Calculations on Ni5Ti (space group Cmmm) with DFT (PBEsol) yield a formation enthalpy of -0.3 eV per atom. With GW (G0W0@r2SCAN), we obtain for MnC18N5H16O4 (space group P-1) (+4.5% uniaxial strain along [001]) a theoretical energy gap of 3.4 eV. Calculations on Al7P2BiSb4 (space group R3m) with hybrid DFT (HSE06) yield a theoretical energy gap of 0.5 eV. Calculations on HgSnBi2 (space group Fm-3m) with DFT (r2SCAN) yield a cell parameter a of 7.728 Å, a density of 10.61 g/cc and an avg. NN distance r_NN of 3.346 Å. With DFT-LDA, we obtain for a 2D form of SSe3SnZr a theoretical energy gap of 0.0 eV. Calculations on ZrTiTe4 (space group P2/m) with rSCAN (remark: doubtful) yield a density of states within about 0.2 eV of the Fermi energy of 0.308 states/eV per atom. Calculations on Br4LiY (space group P2/m) (+2% uniaxial strain along [010]) with DFT (r2SCAN) yield a theoretical energy gap of 3.6 eV. With hybrid DFT (HSE06), we obtain for CuP2U (space group I4/mmm) (+3% biaxial strain in the (001) plane) (remark: doubtful) an atomic volume of 18 A^3/atom. Calculations on FeAl (space group Pm-3m) (-0.8% biaxial strain in the (111) plane) with DFT-LDA yield a theoretical energy gap of 0.0 eV. Experimentally, unstrained FeAl (Pm-3m) has a band gap of 0 eV (metallic, no gap). Calculations on CoFe3Nb2 (space group P63/mmc) with MACE-MPA-0 (machine-learned potential) yield a G_VRH of 49.07 GPa, a Young's modulus (Voigt–Reuss–Hill average) of 134.1 GPa, an elastic stiffness constant C11 of 243.4 GPa, an elastic stiffness constant C12 of 125.9 GPa, an elastic stiffness constant C13 of 124.2 GPa and an elastic stiffness constant C33 of 267.8 GPa. Calculations on Fe2Ir3 (space group C2/m) (spins parallel) with TM yield a net spin moment of 1.1 μ_B/atom. With Hartree-Fock, we obtain for perovskite O3ScV (+1% uniaxial strain along [010]) a net spin moment of 0.4 μ_B/atom. Calculations on Ir7Ni2Rh (space group P3m1) with DFT-LDA yield a density of states within about 0.2 eV of the Fermi energy of 1.382 states/eV per atom. With DFT-LDA, we obtain for Cl6Li2Te (space group P-31c) an atomic volume of 21 A^3/atom. Calculations on La2O6PbZr (space group R3) with SevenNet-0 (machine-learned potential) yield an atomic volume of 17 A^3/atom. Calculations on N-Nb2O5 (space group C2/m) (+2% biaxial strain in the (001) plane) with hybrid DFT (HSE06) yield a cell parameter a of 29.23 Å, a b-axis lattice constant of 3.860 Å, a c lattice constant of 17.67 Å, a density of 4.370 g/cc, an avg. NN distance r_NN of 1.858 Å and a smallest first-neighbour distance of oxygen of 1.740 Å. Experimentally, unstrained Nb2O5 (monoclinic) has a density of 4.6 g/cm³.